Calculated properties

- Hf$_5$CoZn$_4$ in No. 123: r²SCAN+rVV10 volume per atom 17 Å³ per atom
- Cu$_4$Ni$_2$SiGeO$_{10}$ in No. 8: HSE06 calculated electronic band gap 2.9 eV
- samarium orthoarsenate (SmAsO$_4$) in No. 88, (001)-plane biaxial strain: +1.6%: HSE12 magnetic moment 0.8 μB per atom
- LuHI$_2$ in No. 194, +0.8% uniaxial deformation along [11$\bar{2}$0]: HSE06+D3 (remark: doubtful: the cell may not be fully relaxed) uniaxial tensile stress (negative in compression) 0.506 GPa
- lead monosulfide (PbS) in No. 186, (0001)-plane biaxial strain: +2%: r²SCAN0 calculated electronic band gap 1.5 eV; vs experimental value: unstrained PbS (Fm-3m): band gap 0.4 eV (bulk)
- Rb$_2$NaP in No. 194: r²SCAN volume per atom 34 Å³ per atom
- Rb$_2$MnFeC$_6$N$_6$ in No. 225: HSE06 calculated electronic band gap 4.8 eV
- β-magnesium pyrovanadate, +1% uniaxial deformation along [010]: SevenNet-0 (machine-learned potential) volume per atom 13 Å³ per atom; vs experimental value: unstrained Mg2V2O7 (P-1): volume 12.13 Å³/atom (diffraction)